DFT results

When Ir6Sn5Bi (space group P-62m) is calculated with r2SCAN, the shear modulus of elasticity is 62 GPa and the Young modulus is 166 GPa.

We ran HSE06 on CsSnCl3 (space group I23) and found that its calculated direct gap E_g^dir is 1.84 eV. Experiment gives CsSnCl3 (cubic perovskite, Pm-3m) a band gap of 2.83 eV (powder, 300 K, UV-visible diffuse reflectance).